DFT results

compound & symmetry & case & method & remark & result & expt. \\
\hline
LaFe7O12 & Im-3 & - & HSE06 & - & largest spin moment on one atom 2.893 μB & - \\
FeCuAl & P4/nmm & collinear uudd ordering & PBEsol+SOC & - & largest spin moment on one atom 1.570 μB; largest orbital moment on one atom, in size 0.048 μB; energy relative to the parallel start 133.7 meV per Fe atom & - \\
Li2Co2TeO6 & C2/m & - & r²SCAN & - & largest spin moment on one atom 2.660 μB & - \\
Ba3Mn2O3S4 & P63 & on the lattice of Ba3V2O3S4 & HSE06 & - & largest spin moment on one atom 4.107 μB & - \\
Mg4CoSTe4 & I-4 & - & mBEEF & - & largest spin moment on one atom 2.387 μB & - \\
AgFe2GaTe4 & Aem2 & - & HSE06 & not the ground state & largest spin moment on one atom 3.543 μB & - \\
MgFeSn & P4/nmm & parallel spin alignment & r²SCAN & - & largest spin moment on one atom 2.647 μB & - \\
Gadox (Gd2O2S) & - & ε_biax = +2.25% in the (11-20) plane, all other strains zero & PBEsol & - & largest spin moment on one atom 6.781 μB; energy relative to the unstrained cell 13.25 meV/atom; mean in-plane stress, positive in tension 5.665 GPa & unstrained Gd2O2S (P-3m1): ordered moment 6.78 μB (powder, for Gd, 1.8 K, magnetisation plateau above 12 T) \\